DFT results

AlB2-type scandium diboride
functional: PBEsol
volume per atom: 9.8 Å³/atom
lab value: volume = 10.08 Å³/atom (diffraction)

InZr2C MAX phase
functional: revTPSS
volume per atom: 18.1 Å³/atom

antigorite m = 17 (Mg48Si34O147H62)
functional: BLYP
volume per atom: 10.7 Å³/atom

CrC6O6 [Pnma]
functional: PET-OMATPES (a learned potential that was trained on r2SCAN), at its own relaxed structure and not DFT's
volume per atom: 15.2 Å³/atom
lab value: volume = 14.88 Å³/atom (11 K, diffraction)

BiVO8Se2 [P21/c]
functional: r2SCAN
volume per atom: 13.9 Å³/atom
lab value: volume = 13.71 Å³/atom (293 K, diffraction)

C-type scandium oxide
functional: HSE06
volume per atom: 11.8 Å³/atom
lab value: volume = 11.80 Å³/atom (diffraction)

rock salt lithium chloride
functional: r2SCAN
volume per atom: 16.8 Å³/atom
lab value: volume = 17.00 Å³/atom (diffraction)

ZrSi2 [Cmcm]
functional: r2SCAN+rVV10
volume per atom: 16.6 Å³/atom
lab value: volume = 16.71 Å³/atom (diffraction)

RuGa2 [Fddd]
functional: PBE
volume per atom: 14.4 Å³/atom

PbFeO(BO3) [Pnma]
functional: AM05
volume per atom: 12.5 Å³/atom
lab value: volume = 12.43 Å³/atom (diffraction)

vacancy-ordered double perovskite rubidium hexabromostannate [Fm-3m]
functional: r2SCAN
volume per atom: 34.6 Å³/atom

niobium pentabromide (NbBr5) [P-1]
functional: r2SCAN
volume per atom: 33.4 Å³/atom
lab value: volume = 30.28 Å³/atom (215 K, diffraction)

cubic Laves phase ytterbium dialuminide
functional: vdW-DF3-opt2
volume per atom: 19.9 Å³/atom

CdHgSBr [Cmmm]
functional: r2SCANh
volume per atom: 27.7 Å³/atom

antifluorite Li2S [Fm-3m]
functional: SCAN
volume per atom: 15.3 Å³/atom
lab value: volume = 15.62 Å³/atom (diffraction)

rhombohedral bismuth ferrite [R3c]
functional: r2SCAN
volume per atom: 12.4 Å³/atom
lab value: volume = 12.48 Å³/atom (diffraction)

InBa2SbSe5 [Cmc21]
functional: SCAN
volume per atom: 30.5 Å³/atom
lab value: volume = 29.56 Å³/atom (153 K, diffraction)

potassium chromate (K2CrO4) [Pnma]
functional: r2SCAN
volume per atom: 16.5 Å³/atom
lab value: volume = 16.84 Å³/atom (diffraction)

NbFeSb [F-43m]
functional: AM05
volume per atom: 16.9 Å³/atom

antifluorite Mg2Ge [Fm-3m]
functional: r2SCAN-L
volume per atom: 21.1 Å³/atom

NdScO3 [Pnma]
functional: optB88-vdW
volume per atom: 13.1 Å³/atom
lab value: volume = 12.91 Å³/atom (diffraction)

Ni2NbAl [Fm-3m]
functional: r2SCAN0
volume per atom: 12.9 Å³/atom

chalcopyrite silver aluminum selenide
functional: rev-vdW-DF2
volume per atom: 24.8 Å³/atom
lab value: volume = 23.83 Å³/atom (diffraction)

monoclinic thallium gallium diselenide
functional: r2SCAN
volume per atom: 28.6 Å³/atom
lab value: volume = 28.00 Å³/atom (diffraction)